Compound & Space group & Case & Theory & Remark & Result & measured \\
\hline
RhSb$_{2}$Se$_{8}$ & P$\bar{1}$ & - & PBE & doubtful: the cell and its end members may not have kept one structure & energy of mixing from Rh3Se8 and Sb3Se8 in the R-3 structure 23.97 meV/atom & - \\
B$_{12}$GeC$_{2}$ & Cm & - & PBEsol & doubtful: the cell and its end members may not have kept one structure & energy of mixing from B4C and B4Ge in the Cm structure -37.42 meV/atom & - \\
Pd$_{3}$Pb$_{2}$As & R$\bar{3}$m & neutral lead-on-palladium antisite, 24-atom cell, from the pure elements & AM05 & doubtful: it includes the strain energy of another functional's geometry & formation energy 0.77 eV & - \\
FePd & P63/mmc & - & PBEsol & - & density of states within about 0.4 eV of the Fermi level 0.903 states/eV per atom; spin polarisation near the Fermi level -59.66 %; largest spin moment on one atom 2.844 μB & FePd (CuAuI type, P4/mmm): ordered moment 2.85 μB (for Fe) \\
Al$_{3}$La$_{3}$N$_{2}$O$_{6}$ & Cm & neutral aluminum vacancy (3-fold site), 28-atom cell & PBEsol & - & mean outward shift of the defect site's first shell of neighbours 0.106 Å; largest shift of a host atom 1.696 Å & - \\
Hg2TeSe & P-4m2 & - & Stillinger-Weber (force field) & - & shear modulus (Hill average) 16.10 GPa; Young's modulus (Hill average) 43.29 GPa; energy of mixing from HgTe and HgSe in the F-43m structure 8.210 meV/atom; Poisson's ratio (Hill average) 0.345; longitudinal speed of sound in a polycrystal 2.881 km/s; transverse speed of sound in a polycrystal 1.403 km/s & - \\
lithium tetrachlorogallate & C2/m & sheet, 2 layers & HSE06@PBE & - & theoretical smallest direct gap 4.645 eV & - \\
rhombohedral nickel subsulfide & - & - & PBEsol & - & volume 12.9 Å³ per atom & volume 13.50 Å³/atom (diffraction) \\
NbBiCl & P3m1 & sheet, 1 layer & rev-vdW-DF2 & - & theoretical band gap 0.00 eV & - \\
MoWSe$_{2}$S$_{2}$ & P3m1 & bismuth-for-sulfur substitution (site 2 of 4), 1 in 12 & PBEsol0 & doubtful & theoretical widest gap near the Fermi level 0.523 eV & MoWSe2S2 (alloy, P63/mmc): optical gap 1.74 eV (nanostructure, UV-Vis absorbance) \\
CsCl-type HgMn & Pm$\bar{3}$m & neutral manganese-on-mercury antisite, 32-atom cell, Hg-rich & PBE & - & formation energy -0.04 eV & - \\
(0001) beta-tin nitride surface & - & 3.4 Å film & PBEsol & - & electron affinity 4.88 eV & - \\
TiZr$_{2}$HfN$_{4}$ & P2/m & tungsten-for-zirconium substitution (site 2 of 2), 1 in 8 & PBEsol & - & substitution energy 3.45 eV & - \\
In$_{5}$PAs$_{3}$Sb & R3m & - & PET-MAD-S 1.6 (machine-learned potential) & - & lowest optical phonon at the zone centre (negative if imaginary) 29.68 cm⁻¹ & - \\
Si$_{2}$CGe & P3m1 & bismuth-for-germanium substitution, 1 in 9 & LAK & doubtful: it includes the strain energy of another functional's geometry & substitution energy 3.34 eV & - \\
GaAl$_{3}$In$_{2}$Se$_{4}$S$_{2}$ & - & sheet & PBEsol & doubtful & ionization potential 5.94 eV & - \\